Calculated properties

Within r2SCAN, the (100) surface of BPS4 in I-4 (10.6 Å film) is found to have an ionization energy of 5.76 eV.
a monoclinic GaInS$_3$(010) slab in Cm (7.7 Å thick) was studied in HSE06@PBE, where its ionization energy equals 7.07 eV.
monoclinic GaAl$_2$InAs$_2$Sb$_2$ in Pm was studied in mBJ, where its electron effective mass m* equals 0.13 mₑ.
Within r2SCAN, a neutral magnesium-site vacancy in cubic rubidium magnesium trifluoride (40-atom host supercell) is found to have an average nearest-neighbor outward relaxation at the defect site of 0.131 Å and a largest atomic shift in the host crystal of 0.131 Å.
an orthorhombic NiTiSi$_2$(100) slab in Pmn2$_1$ (3.8 Å thick) was studied in PET-MAD-S 1.6 (machine-learned potential), where its surface formation energy equals 1.58 J/m^2.
Within PBEsol, carbon incorporated on the nitrogen sublattice (site 3 of 8) in monoclinic Al$_3$YN$_4$ in Cm (6.25% C substitution) is found to have an a of 21.32 Å, a cell length b of 3.276 Å, a c of 5.788 Å, a doped-site bond distance d$_{avg}$, averaged over the 3 nearest neighbours of 2.001 Å and a ΔV$_{atom}$/V$_{atom}$ of 0.815 %.
Within PBEsol, tetragonal AlCoFe$_2$ in P4/mmm is found to have an elastic tensor component C$_{12}$ of 106.0 GPa, an elastic tensor component C$_{13}$ of 175.7 GPa, an elastic tensor component C$_{33}$ of 191.3 GPa, an elastic tensor component C$_{44}$ of 137.2 GPa and a maximum local spin moment of 1.949 μB.
Within HSE06@PBE, monoclinic SnZn$_2$GeN$_4$ in Pc is found to have a calculated VBM–CBM gap of 2.17 eV.
Within PBEsol, the (001) surface of β-Sn in I41/amd (11.3 Å film) is found to have a surface formation energy of 0.55 J/m^2. Experiment gives Sn (I41/amd) a mean surface energy of 0.68 J/m² (at the melting point).
MnCoNi2 in Pmmm was studied in PBEsol (remark: not the ground state; doubtful), where its average DOS within approximately ±0.2 eV of the Fermi level equals 1.956 states/eV per atom.
an orthorhombic NbTaAsP(010) slab in Imm2 (3.4 Å thick) was studied in PBE, where its ionization energy equals 4.86 eV.
Al6As in R-3m was studied in PBE+D3(BJ)+SOC (remark: doubtful: the average over energy may be far from the value at the Fermi level itself, and can even change the other way), where its average DOS within approximately ±0.4 eV of the Fermi level equals 0.349 states/eV per atom.
Silicon incorporated on the gallium sublattice in a sheet of gallium monosulfide (on 1 of 18 sublattice sites) was studied in HSE06, where its calculated maximum gap around the Fermi energy equals 2.730 eV, its calculated electronic gap between occupied and empty levels equals 0.166 eV and its maximum local spin moment equals 0.042 μB.
Within PBEsol, the (0001) surface of ilmenite-type MgSnO3 in R-3 (4.7 Å film) is found to have a conduction band minimum below the vacuum level of 2.47 eV.
Within r2SCAN+rVV10, Al substituting for Sn (next to 6 S) in SnSSe in P3m1 (12.5% Al) is found to have an a of 3.737 Å, a c of 11.73 Å, a doped-site bond distance d$_{avg}$, averaged over the 6 nearest neighbours of 2.486 Å and a ΔV$_{atom}$/V$_{atom}$ of -4.412 %.
Within SCAN, a β-trisilicon tetranitride(0001) slab (4.4 Å thick) is found to have a calculated VBM–CBM gap of 1.45 eV. Experimentally, bulk Si3N4 (cubic spinel, Fd-3m) has a band gap of 4.8 eV (powder, soft X-ray absorption and emission spectroscopy).
Within PBEsol, an orthorhombic GaIn$_2$As$_3$(100) slab in Imm2 (8.5 Å thick) is found to have a calculated VBM–CBM gap of 0.93 eV.
A neutral silicon-site vacancy (site 2 of 4) in trigonal GeSi$_4$C in P3m1 (24-site supercell, all Δμ = 0 relative to the elemental phases) was studied in r2SCAN, where its formation energy equals 3.49 eV.
A neutral Hg vacancy (site 1 of 3) in Cd3Hg3Se2Te4 in P3m1 (36-atom cell) was studied in PBE, where its calculated electronic gap between occupied and empty levels equals 0.000 eV.
cubic MgCa$_3$F$_8$ in Pm$\bar{3}$m was studied in PBE, where its average volume per atom equals 13.1 Å³/atom.
Within WC, a sheet of BiSbSe$_3$ is found to have a calculated VBM–CBM gap of 0.57 eV.
The (010) surface of HfZrO4 in P21/m (5.4 Å film) was studied in LDA (remark: doubtful: it includes the strain energy of another functional's geometry), where its surface formation energy equals 2.15 J/m^2.
monoclinic Ga$_3$AlO$_6$ in Cm was studied in PBEsol, where its a equals 12.15 Å, its cell length b equals 3.006 Å and its c equals 5.775 Å.
rhombohedral HfTiCN in R3m was studied in PBEsol, where its average DOS within approximately ±0.2 eV of the Fermi level equals 0.306 states/eV per atom and its ⟨v$_F$⟩ equals 6.546 10⁵ m/s.
Strontium incorporated on the potassium sublattice in buetschliite (CaK$_2$C$_2$O$_6$) (on 1 of 8 sublattice sites) was studied in revPBE+D3(BJ), where its total spin magnetic moment of the cell equals 0.998 μB and its maximum local spin moment equals 0.050 μB.
A sheet of monoclinic Ga$_2$In$_4$TeSe$_5$ in Cm (1L nanosheet) was studied in r2SCAN+rVV10, where its ionization energy equals 5.75 eV.
Within PET-OMat-S (machine-learned potential), neutral aluminum on the nickel site (site 2 of 2) in tetragonal Al$_6$Ni$_2$IrRu$_3$ in P4mm (24-site supercell, all Δμ = 0 relative to the elemental phases) is found to have a formation energy of 1.19 eV.
Within vdW-DF, a neutral molybdenum-site vacancy in trigonal MoWSSe$_3$ in P3m1 (24-atom host supercell) (remark: doubtful) is found to have a total spin magnetic moment of the cell of 0.369 μB and a maximum local spin moment of 0.074 μB.
Within LDA, pseudobrookite magnesium dititanate is found to have a calculated VBM–CBM gap of 2.66 eV. Experimentally, it has a band gap of 3.4 eV (pseudobrookite).
Within PBE, magnesium incorporated on the aluminum sublattice (site 1 of 3) in orthorhombic Al$_5$GaAs$_6$ in Pmm2 (20% Mg substitution) is found to have an a of 4.019 Å, a cell length b of 12.35 Å, a c of 5.850 Å, a doped-site bond distance d$_{avg}$, averaged over the 4 nearest neighbours of 2.630 Å and a ΔV$_{atom}$/V$_{atom}$ of 2.614 %.
A neutral hydrogen interstitial in macedonite (lead titanium oxide) (30-site supercell, all Δμ = 0 relative to the elemental phases) was studied in SevenNet-0 (machine-learned potential) (remark: doubtful: it relaxed to a cell whose proportions differ from the given one's by over 8%), where its formation energy equals 0.58 eV.
Within LDA, trigonal Ga$_6$AsP$_2$Sb$_3$ in P31m is found to have an average volume per atom of 24.3 Å³/atom.